Mn2Sc2N3Cl3 in P-6m2
functional: GGA-PBE
lattice constant a: 3.580 Å
lattice constant c: 14.64 Å
density: 3.557 g/cm³
mean distance to the nearest neighbour: 2.200 Å

Sn2Cu2AuAg3 in Pm
functional: GGA-PBEsol
lattice constant a: 5.844 Å
lattice constant b: 4.532 Å
lattice constant c: 5.869 Å
density: 10.84 g/cm³
mean distance to the nearest neighbour: 2.762 Å
β of the conventional cell: 119.3 °

Co9Mg5P7 in P-6
functional: GGA-PBEsol
lattice constant a: 9.090 Å
lattice constant c: 3.571 Å
density: 5.645 g/cm³
mean distance to the nearest neighbour: 2.275 Å
shortest distance from Mg to its first shell of neighbours: 2.468 Å
longest distance from Mg to its first shell of neighbours: 3.145 Å

hcp Cu in P6_3/mmc
functional: GGA-PBE
lattice constant a: 2.571 Å
lattice constant c: 4.195 Å
density: 8.788 g/cm³
mean distance to the nearest neighbour: 2.570 Å
experimental value: Cu (ccp, Fm-3m): density 8.94 g/cm³ (293 K)

TmFe4P2 in P42/mnm
functional: GGA-PBE
lattice constant a: 6.981 Å
lattice constant c: 3.593 Å

Si2GeSn in Pmm2, +1% biaxial strain in the (001) plane
functional: DFT-LDA
lattice constant a: 4.064 Å
lattice constant b: 4.089 Å
lattice constant c: 5.687 Å
density: 4.349 g/cm³
mean distance to the nearest neighbour: 2.441 Å
shortest distance from Si to its first shell of neighbours: 2.393 Å

Si2GeO6 in C2
functional: r²SCAN
lattice constant a: 8.649 Å
lattice constant b: 4.903 Å
lattice constant c: 5.495 Å
density: 3.204 g/cm³
mean distance to the nearest neighbour: 1.631 Å
β of the conventional cell: 90.57 °

Ti2ZrGeO8 in P2, ε_[010] = +3%, uniaxial
functional: GGA-PBE
lattice constant a: 5.347 Å
lattice constant b: 5.582 Å
lattice constant c: 5.624 Å
density: 4.355 g/cm³
mean distance to the nearest neighbour: 1.948 Å
shortest distance from Zr to its first shell of neighbours: 2.061 Å

CrLaO3 in R-3c
functional: GGA-PBEsol
lattice constant a: 5.478 Å
lattice constant c: 13.12 Å
density: 6.981 g/cm³
mean distance to the nearest neighbour: 2.043 Å
shortest distance from La to its first shell of neighbours: 2.417 Å
longest distance from La to its first shell of neighbours: 2.718 Å
experimental value: a = 5.53, c = 13.354 Å (diffraction); CrLaO3 (perovskite, Pnma): density 6.74 g/cm³

ordered Hg0.5Zn0.5S in R3m, under 2 GPa pressure
functional: GGA-PBE
lattice constant a: 3.980 Å
lattice constant c: 19.83 Å
density: 6.044 g/cm³
mean distance to the nearest neighbour: 2.391 Å
shortest distance from Zn to its first shell of neighbours: 2.319 Å
longest distance from Zn to its first shell of neighbours: 2.399 Å

Pd3Pt5Si8 in Pm, under 4.5 GPa pressure
functional: GGA-PBEsol
lattice constant a: 5.517 Å
lattice constant b: 3.533 Å
lattice constant c: 11.85 Å
density: 10.92 g/cm³
mean distance to the nearest neighbour: 2.416 Å

ordered Ge0.5Si2.5N4 in I-4
functional: GGA-PBEsol
lattice constant a: 6.500 Å
lattice constant c: 6.546 Å
density: 3.903 g/cm³
mean distance to the nearest neighbour: 1.750 Å
shortest distance from Si to its first shell of neighbours: 1.733 Å
longest distance from Si to its first shell of neighbours: 1.763 Å